DFT results

CdZnSSe (space group Pmm2) was studied in RS-DDH, where its calculated widest gap near the Fermi level equals 2.179 eV and its calculated gap between filled and empty levels equals 2.179 eV. In experiments on Cd0.5Zn0.5S0.5Se0.5 (wurtzite, P63mc), the band gap is 2.45 eV (film, 300 K, optical transmission). A (010)-oriented surface of CuInS2 (space group Pnma) (film thickness 9.5 Å) was studied in r2SCAN meta-GGA, where its ionization potential equals 5.32 eV. Experimentally, CuInS2 (I-42d) has an ionisation energy of 5.05 eV. Zr4RuN2 (space group Cmcm) was studied in DFT (PBEsol) (remark: doubtful: it relaxed to a cell whose proportions differ from the given one's by over 8%), where its density of states within about 0.4 eV of the Fermi level equals 0.509 states/eV per atom. A Nb(W)× center in Nb2WSi3C6 (space group P3m1) (48-atom supercell) was studied in HSE06 hybrid DFT, where its density of states within about 0.4 eV of the Fermi level equals 0.182 states/eV per atom. Within HLE16, RbGdO2 (space group R-3m) is found to have a largest spin moment on one atom of 6.627 μB. Within PET-OMat-S (machine-learned potential), a Pd(Zr)× center in HfZr2Pd (space group P4/mmm) (32 atoms per supercell, pure elements as reference) is found to have a formation energy of -0.44 eV. The (101) surface of Zr4NiBi2 (space group I4/mcm) (9.2 Å film) was studied in MACE-MPA-0 (machine-learned potential), where its surface energy equals 1.26 J/m². Within vdW-DF2, an As(N) center in MgCN2 (space group R-3m) (1 out of 32) (remark: doubtful: it includes the strain energy of another functional's geometry) is found to have a substitution energy of 4.55 eV. A neutral Fe-on-Ni antisite in Zr2Fe3Ni (space group R-3m) (24-atom cell, from the pure elements) was studied in r2SCAN meta-GGA (remark: not the ground state; doubtful: it includes the strain energy of another functional's geometry), where its formation energy equals 0.08 eV. Within HSE06 hybrid DFT, a Vac(S)× center (next to 1 Hf and 2 Sn) in a sheet of HfSn2S3Se3 (27 atoms per supercell, pure elements as reference) (remark: doubtful: it includes the strain energy of another functional's geometry) is found to have a formation energy of 2.07 eV. Within DFT (PBEsol), a (001)-oriented surface of VNbO4 (space group I4_1/a) (film thickness 7.6 Å) (remark: doubtful: the cells may differ in a second way, such as a distortion that only some of them made, so their differences needn't come from the stated change) is found to have a surface energy of 0.67 J/m². An Au(Co) center (site 1 of 5) in Fe3Co5 (space group P3m1) (doped with 20% gold) was studied in SCAN, where its density of states within about 0.4 eV of the Fermi level equals 0.869 states/eV per atom, its spin polarisation near the Fermi level equals -67.91 % and its largest spin moment on one atom equals 2.897 μB. Within r2SCAN meta-GGA, a neutral Ni vacancy (8-fold site) in TiNi3Si4 (space group Pmc21) (32-atom cell) is found to have a density of states within about 0.4 eV of the Fermi level of 0.409 states/eV per atom. A (100)-oriented surface of CaNiSi3 (space group I4mm) (film thickness 6.1 Å) was studied in r2SCAN meta-GGA, where its work function equals 4.08 eV. A (100)-oriented surface of SrZnGa2Sn (space group Imm2) (film thickness 6.7 Å) was studied in r²SCAN+SOC, where its work function equals 4.03 eV. A neutral Si vacancy in LiTiIrSi (space group F-43m) (64-atom cell) was studied in optB88-vdW, where its net spin moment of the cell equals 1.946 μB and its largest spin moment on one atom equals 0.127 μB. Within BLYP, InGa2P3 (space group P3m1) is found to have a calculated widest gap near the Fermi level of 0.944 eV and a calculated gap between filled and empty levels of 0.944 eV. A (010) slab of Nb5Ni (~13 Å thick ({110} of the parent cubic lattice), outermost Nb replaced by V) was studied in r2SCAN meta-GGA, where its density of states within about 0.2 eV of the Fermi level equals 1.358 states/eV per atom. Within r2SCAN meta-GGA, W2Ni5Pt (space group Fmmm) (two solute atoms near each other) is found to have a shortest distance between the two Pt atoms of 2.493 Å. Within r²SCAN+SOC, a Cu(Si) center in Ba2Ga3Si (space group P-6m2) (1 out of 4) is found to have a density of states within about 0.4 eV of the Fermi level of 0.535 states/eV per atom. Within AM05, Ca4As7P (space group Cm) is found to have a calculated band gap of 0.00 eV. HfNi2As2 (space group P-3m1) was studied in MS1, where its density of states within about 0.2 eV of the Fermi level equals 0.533 states/eV per atom. A Hg(In) center in InBiTe2 (space group R3m) (1 out of 7) was studied in MACE-MPA-0 (machine-learned potential), where its substitution energy equals 0.39 eV. A (110)-oriented surface of La5Zn4Al (space group P4/mmm) (film thickness 10.4 Å) was studied in HSE12 (remark: doubtful: it includes the strain energy of another functional's geometry), where its surface energy equals 0.82 J/m².